rhombohedral C₁₀GeSn₃ (space group #160); GGA-PBEsol; volume per atom 11.0 Å^3/atom
rhombohedral C₂Nb₂SiTa₂ (space group #160), ordered, space group R3m, 43% unlike pairs; r²SCAN; DOS within ~0.4 eV of E_F 0.578 states/eV per atom
Sn4SSeTe2 (space group C2/m); WC; calculated band gap 0.00 eV
Mg2Y3Ga (space group P-3m1); r²SCAN; C33 120.7 GPa; C44 29.32 GPa; ν_H 0.233; polycrystalline longitudinal sound velocity 4.843 km/s; v_t (polycrystal) 2.859 km/s; θ_D^el 320.1 K
tetragonal Ag₂O₄PbSi (space group #82), at 4 GPa; PBE0; calculated band gap 3.31 eV
B2 YZn (space group #221); optB88-vdW; DOS within ~0.2 eV of E_F 1.165 states/eV per atom; average band velocity magnitude at E_F 2.911 10⁵ m/s; G_H 32.38 GPa; Hill Young's modulus E_H 82.79 GPa; C11 92.21 GPa; C12 47.33 GPa; vs experiment: C11 = 94 GPa, C12 = 46.5 GPa (single crystal, single-crystal measurement)
trigonal Mo₂S₅Ta₂Te₃ (space group #156); r²SCAN+rVV10; mass density 7.112 g/cc; ⟨d_NN⟩ 2.522 Å; cell length a 3.381 Å; c-axis lattice parameter 25.88 Å; Ta-site bond length averaged over the 6 nearest neighbours 2.548 Å
tetragonal CoFe₄Ga₅ (space group #123); GGA-PBEsol; mass density 9.043 g/cc; ⟨d_NN⟩ 2.468 Å; cell length a 2.851 Å; c-axis lattice parameter 14.25 Å; Ga-site bond length averaged over the 8 nearest neighbours 2.469 Å
Sn2Te3 (space group P1), -0.5% biaxial strain in the (001) plane; GGA-PBEsol; volume per atom 30.6 Å^3/atom
CdSn4S2Te3 (space group I4/mmm); HSE; formation energy from the elements -0.28 eV per atom
tetragonal AlBiO₆Sr₂ (space group #87); OFR2; m_e* 0.38 mₑ
tetragonal Cl₂O (space group #141), at 1 GPa; vdW-DF2; m_e* 0.43 mₑ
Ba2MoO5 (space group I4mm); G0W0+BSE; exciton binding energy (lowest direct state) 1.931 eV; energy of the lowest optically active exciton 3.601 eV; refractive index at 589 nm including excitonic effects 1.889
trigonal FIrS (space group #156); LDA; formation energy from the elements -0.97 eV per atom
rhombohedral Al₄NiSn₂Y (space group #166); r²SCAN; volume per atom 21.0 Å^3/atom
triclinic CH₂As₄ (space group #1); GAM; direction-averaged hole mass m_h (harmonic mean) 0.943 mₑ